Simulation summary

trigonal Y₂O₂(CN₂) [No. 164]; HSE06 hybrid DFT; theoretical minimum direct band gap 5.20 eV
hexagonal La₂Ga₂I [No. 194]; r2SCAN meta-GGA; lowest principal resistivity ρ_min at 300 K (phonon scattering only) 39.68 uOhm cm; ρ_max/ρ_min over crystal directions 6.40; electrical resistivity due to phonon scattering at 77 K, calculated with Ziman's formula and the r2SCAN functional 11.47 uOhm cm; temperature coefficient of the phonon-limited resistivity at 300 K in r2SCAN 0.34 % per K; Drude relaxation time at 300 K (r2SCAN) 11.4 fs; intraband plasma energy at the r2SCAN level 2.78 eV
orthorhombic NiRhBi₆ [No. 26]; r²SCAN+rVV10; theoretical bandgap energy 0.00 eV
tetragonal BaMg₂Pb₂ [No. 139]; r2SCAN meta-GGA; atomic volume 31.1 Å3/atom [observed: BaMg2Pb2 (P4/nmm): volume = 30.27 Å³/atom (diffraction)]
trigonal Ti₃C₂Cl₂ [No. 164]; r²SCAN+rVV10; heat of formation -1.48 eV atom⁻¹
monoclinic NaLiGa₂Te₄ [No. 5]; r²SCAN+rVV10; D_calc 4.46 g/cc; E_hull (compound itself excluded from the hull) 26 meV/atom; E_coh 3.04 eV atom⁻¹
rhombohedral Pt₃Se₂I₂ [No. 160]; r²SCAN with spin-orbit coupling; r2SCAN spin splitting at the valence band maximum 0.000 meV; r2SCAN-calculated Rashba SOC parameter α of the VB edge 0.00 eV Å; r²SCAN spin-splitting energy ΔE at the CBM 62 meV; ΔE_valley (VBM, r2SCAN) 0.000 meV
monoclinic KSbS₂ [No. 15]; vdW-DF-cx; magnetic moment per atom 0.00 Bohr magnetons per atom
Ag2PtBr6 [P-3]; r²SCAN+rVV10; theoretical minimum direct band gap 1.20 eV
Cs2PoF6 [P-3m1]; r2SCAN meta-GGA; D_calc 5.26 g/cc; E_hull (compound itself excluded from the hull) -15 meV/atom; E_coh 3.71 eV atom⁻¹
Hg2BO3 [C2/m]; r²SCAN+rVV10; D_calc 8.29 g/cc; E_hull (compound itself excluded from the hull) 118 meV/atom; E_coh 3.93 eV atom⁻¹
hexagonal LiYPd₂Bi₂ [No. 194]; r2SCAN meta-GGA; heat of formation -0.64 eV atom⁻¹
hexagonal Sr₂Mg₄Si₃ [No. 189]; r2SCAN meta-GGA; magnetic moment per atom 0.00 Bohr magnetons per atom
rhombohedral UScC₂ [No. 166]; r2SCAN meta-GGA; maximum atomic magnetic moment μ_max 0.82 μB; spontaneous magnetization 0.00 T; Fermi-level spin polarization magnitude 0.0 %; ferromagnetic stabilization energy relative to the lowest competing magnetic order -8 meV per magnetic atom
tetragonal PdP₂ [No. 122]; PBEsol, Reuss's bound at 300 K; Reuss-averaged bulk modulus at 300 K (PBEsol) 123 GPa
rhombohedral SrSnS₂ [No. 166]; r2SCAN meta-GGA; theoretical bandgap energy 1.59 eV
K2NiF4-type Rb₂MgF₄; r2SCAN meta-GGA; isotope-pure κph at T = 300 K, averaged over directions (BTE, r2SCAN) 3.46 W m-1 K-1; four-phonon contribution to the total scattering rate of heat-carrying phonons at 300 K (BTE, r2SCAN) 10 %
LiPo [Fm-3m]; r²SCAN+rVV10; magnetic moment per atom 0.00 Bohr magnetons per atom
rhombohedral Tl₃(CO₃)F [No. 160]; HSE06 hybrid DFT; theoretical bandgap energy 2.44 eV
monoclinic WPdP₈ [No. 5]; r2SCAN meta-GGA; atomic volume 17.0 Å3/atom
AgBiTe3 [R3m]; DFT (PBEsol); magnetic moment per atom 0.00 Bohr magnetons per atom
orthorhombic LiBaBr₃ [No. 40]; r2SCAN meta-GGA; e33,max 0.54 C/m²; maximum longitudinal piezoelectric strain coefficient 25.2 pC/N; g33,max 282.1 mV m/N; max. piezoelectric shear coefficient d_shear 26.1 pC/N; piezoelectric d coefficient for hydrostatic loading 22.4 pC/N; max. k_t² 13.4 %
orthorhombic LiBiSb₂ [No. 65]; r²SCAN+rVV10; magnetic moment per atom 0.00 Bohr magnetons per atom
tetragonal ThHSe [No. 129]; r²SCAN+rVV10, for the best-conducting or the mean polarisation (remark: above a zero of ε1 at 1.81 eV that is too damped to count); lowest plasmon resonance energy (max-conductivity or avg. polarization) 16.86 eV
hexagonal GeAs [No. 194]; r²SCAN+rVV10; atomic volume 23.7 Å3/atom
orthorhombic Zn(OH)₂ [No. 19]; HSE06 with spin-orbit coupling; valley splitting Δv of the valence band edge at the HSE06 level 0.000 meV
La2NBrCl2 [Ima2], temperature: 300; Boltzmann equation in PET-MAD, on a structure that the potential relaxed and DFT didn't; average lattice thermal conductivity at 300 K from the Boltzmann transport equation with a machine-learned potential 1.13 W m-1 K-1; highest principal lattice thermal conductivity at 300 K from the Peierls–Boltzmann equation with a machine-learned force field 2.08 W m-1 K-1; lowest principal lattice thermal conductivity (LTC) at 300 K from a phonon BTE calculation with a machine learning potential (MLP) 0.61 W m-1 K-1; ratio of κL along the most conductive direction to that along the least conductive at 300 K (Boltzmann transport, ML interatomic potential) 3.42; average isotopically pure lattice thermal conductivity at 300 K (BTE, machine-learning potential) 1.14 W m-1 K-1; mean relative phonon linewidth at 300 K (BTE, machine-learning potential) 4.7 %
tetragonal NaLaTa₂O₇ [No. 119]; r2SCAN meta-GGA (remark: without LO-TO splitting); top zone-centre optical mode 931 cm⁻¹
tetragonal HgPdF₄ [No. 140], temperature: 300; Boltzmann equation in PET-MAD, on a structure that the potential relaxed and DFT didn't; average lattice thermal conductivity at 300 K from the Boltzmann transport equation with a machine-learned potential 2.01 W m-1 K-1; highest principal lattice thermal conductivity at 300 K from the Peierls–Boltzmann equation with a machine-learned force field 2.23 W m-1 K-1; lowest principal lattice thermal conductivity (LTC) at 300 K from a phonon BTE calculation with a machine learning potential (MLP) 1.90 W m-1 K-1; ratio of κL along the most conductive direction to that along the least conductive at 300 K (Boltzmann transport, ML interatomic potential) 1.17; average isotopically pure lattice thermal conductivity at 300 K (BTE, machine-learning potential) 2.01 W m-1 K-1; mean relative phonon linewidth at 300 K (BTE, machine-learning potential) 5.8 %
tetragonal RaSrHg [No. 107]; PBEsol with the coupling to phonons; γ 8.93 mJ/(mol K²)
tetragonal MgCoSi [No. 129]; r2SCAN meta-GGA; electrical resistivity due to phonon scattering at 300 K in the direction of highest conductivity, calculated with r²SCAN 10.70 uOhm cm; r2SCAN electrical resistivity anisotropy ratio (max/min) 1.17; electrical resistivity due to phonon scattering at 77 K, calculated with Ziman's formula and the r2SCAN functional 1.23 uOhm cm; temperature coefficient of the phonon-limited resistivity at 300 K 0.40 % per K; Drude relaxation time at 300 K (r2SCAN) 16.9 fs; intraband plasma energy at the r2SCAN level 4.94 eV
rhombohedral NaSbTe₂ [No. 166]; DD-r²SCANH with spin-orbit coupling; theoretical bandgap energy 1.02 eV [observed: NaSbTe2 (alloy, Fm-3m): band gap = 0.47 eV]